As2CaCu2 (P-3m1, no. 164) was studied in PET-OMat-S (machine-learned potential) (remark: doubtful: the cell is unstable against strain in DFT), where its G_Hill equals 25.69 GPa, its E_VRH equals 67.69 GPa, its elastic modulus C11 equals 110.4 GPa, its elastic modulus C12 equals 48.57 GPa, its elastic modulus C13 equals 37.75 GPa and its elastic modulus C33 equals 92.31 GPa.
Within r2SCAN+rVV10+SOC, AgBr5Sn2 (C2/c, no. 15) is found to have a calculated lowest direct bandgap of 2.691 eV.
A15 AuV3 (biaxially strained by -0.8% in the (110) plane) was studied in PBEsol, where its density of states N(E) averaged over approximately E_F ± 0.2 eV equals 1.730 states/eV per atom, its E(ε) − E(0) equals 1.521 meV per atom and its average in-plane normal stress (+ tensile, − compressive) equals -2.395 GPa.
In2Nb2NiPdZn2 (P-4m2, no. 115) was studied in MACE-MPA-0 (machine-learned potential) (remark: doubtful: it relaxed to a cell whose proportions differ from the given one's by over 8%), where its G_Hill equals 38.65 GPa, its E_VRH equals 104.4 GPa, its elastic modulus C11 equals 180.7 GPa, its elastic modulus C12 equals 93.89 GPa, its elastic modulus C13 equals 105.1 GPa and its elastic modulus C33 equals 116.1 GPa.
Within GFN1-xTB (tight binding), CGe3 (P3m1, no. 156) is found to have a density of states N(E) averaged over approximately E_F ± 0.2 eV of 0.139 states/eV per atom, a G_Hill of 31.26 GPa, an E_VRH of 84.50 GPa, an elastic modulus C11 of 128.6 GPa, an elastic modulus C12 of 82.87 GPa and an elastic modulus C13 of 57.27 GPa.
AlAu3 (P4/mmm, no. 123) was studied in HSE06, where its density of states N(E) averaged over approximately E_F ± 0.2 eV equals 0.263 states/eV per atom.
Within SevenNet-l3i5 (machine-learned potential), Ba2PbO4 (Pbam) (remark: without LO-TO splitting) is found to have a highest optical phonon frequency at Γ of 482 cm⁻¹.
Within HISS, PbCdSn2Se4 (P2/m) (+1.6% biaxial strain in the (001) plane) is found to have a V/N of 27 Å³ per atom.
In the lab, unstrained CdS (P63mc) shows a band gap of 2.42 eV. Within r2SCAN+D3(BJ)-ATM, wurtzite cadmium sulfide (uniaxially strained by -1% along [0001]) is found to have a calculated lowest direct bandgap of 1.694 eV.
Within HSE06, Au3In2Sc2 (R-3m, no. 166) is found to have a density of states N(E) averaged over approximately E_F ± 0.2 eV of 0.449 states/eV per atom.
Cu2TaTi (P-6m2, no. 187) was studied in HSE06 (remark: without LO-TO splitting), where its highest optical phonon frequency at Γ equals 233 cm⁻¹.
CsCl3 (R-3m) was studied in HSE06, where its formation energy from the elements equals -1.1 eV per atom.